Sc8AlInN10 [P4/m], +3% shear strain between [110] and [001] by PET-OMat-S (machine-learned potential) → E_strain 4.847 meV per atom, shearing stress 4.545 GPa
MnZnTiO4 [Imma], uniaxial strain ∥ [001]: +1.5% by rigid-ion Morse (force field) → E_strain 1.091 meV per atom, σ_uniaxial (tensile > 0) 2.089 GPa
MgZnIn4O8 [F-43m], on the lattice of ZnCdIn4O8 by PBE → ⟨dNN⟩ 2.135 Å, average of the 4 shortest interatomic distances from the Mg site 2.099 Å
TaSi2 [P6/mmm] by SCAN (remark: doubtful: it includes the strain energy of another functional's geometry) → structural energy difference relative to the Fddd form 484.5 meV per atom
TiAl [Pm-3m], in the TiCu lattice by PBE → ⟨dNN⟩ 2.671 Å, average of the 8 shortest interatomic distances from the Al site 2.671 Å
SrVN2 [P2_1/c] by PET-OMat-S (machine-learned potential) → ΔEf -1.10 eV per atom
Cd2ZnTe3 [P3m1] by r2SCAN → elastic constant C33 78.39 GPa, elastic constant C44 14.57 GPa, ν (Hill average) 0.327, longitudinal sound speed in the polycrystalline material 3.385 km s⁻¹, transverse wave speed cT in a polycrystalline solid 1.718 km s⁻¹, Debye temperature derived from elastic moduli 179.1 K
Pb3Zr2TiO9 [Pm], +1.6% (010) biaxial strain by MACE-MPA-0 (machine-learned potential) → E_strain 3.366 meV per atom, mean in-plane stress σ∥ (positive = tensile) 2.176 GPa
CaMg2PBi [P3m1], +3.6% (11-20) biaxial strain by MACE-MPA-0+D3(BJ) (machine-learned potential) → E_strain 14.32 meV per atom, mean in-plane stress σ∥ (positive = tensile) 2.411 GPa
Li2NiZrS4 [P2/m] by PBEsol → average of the 6 shortest interatomic distances from the Zr site 2.550 Å
BaSb2O6 [P-31m], +1.2% (0001) biaxial strain by r2SCAN → minimum optical phonon frequency ω_min at the Γ point (imaginary modes negative) 91.19 1/cm
YbCrMnBi2 [P3m1] by SCAN (remark: 4f moments left out) → density of states N(E) averaged over approximately EF ± 0.2 eV 0.423 states/eV per atom, near-EF spin polarization -51.00 %, maximum atom-resolved spin moment 4.188 Bohr magnetons
GaAl2As3 [Imm2] by PBEsol → mean atomic volume 22.9 Å³ per atom
Cd2AsI [P3m1] by PET-OMAD-S+D3(BJ) (machine-learned potential) → elastic constant C44 1.14 GPa, ν (Hill average) 0.401
IrPt3Si4 [Pm], -1.2% (010) biaxial strain by r2SCAN → cell length a 5.445 Å, b lattice parameter 3.644 Å, unit cell dimension c 5.917 Å, mass per unit volume 12.59 g/cm3, ⟨dNN⟩ 2.403 Å, shortest Ir–neighbor distance in the first coordination shell 2.395 Å
RbNaGeAs2 [Ima2] by PET-OMat-S (machine-learned potential) → minimum optical phonon frequency ω_min at the Γ point (imaginary modes negative) 11.84 1/cm
RbAgFeO2 [Cccm] by r2SCAN → magnetic moment 0.00 μB/atom
InGaP2 [P3m1], ε = +2% along [0001], all other strain components zero by r2SCAN → E_strain 4.680 meV per atom, σ_uniaxial (tensile > 0) 3.242 GPa
Cs2NaYCl6 [P4/mmm], P4/mmm order with 33% unlike pairs by r2SCAN → mass per unit volume 3.089 g/cm3, ⟨dNN⟩ 2.804 Å
MnCuAl2 [P4/mmm] by PW91 → magnetic moment 0.54 μB/atom
ZnInAlO4 [Imma], ε = -4.5% along [010], all other strain components zero by PBEsol → E_strain 20.79 meV per atom, σ_uniaxial (tensile > 0) -13.80 GPa
HfTi2Nb3N6 [C2/m], ε = +2% along [001], all other strain components zero by r2SCAN → density of states N(E) averaged over approximately EF ± 0.4 eV 0.421 states/eV per atom
LaCuOSe [P4/nmm], -1% (001) biaxial strain by PBE → mean atomic volume 18.2 Å³ per atom; vs lab value: unstrained LaCuOSe (P4/nmm): volume = 18.19 Å³/atom (diffraction)
Cu2AlGaO4 [P-3m1] by SevenNet-0+D3(BJ) (machine-learned potential) → elastic constant C44 21.57 GPa, ν (Hill average) 0.351, longitudinal sound speed in the polycrystalline material 6.620 km s⁻¹, transverse wave speed cT in a polycrystalline solid 3.169 km s⁻¹, Debye temperature derived from elastic moduli 484.0 K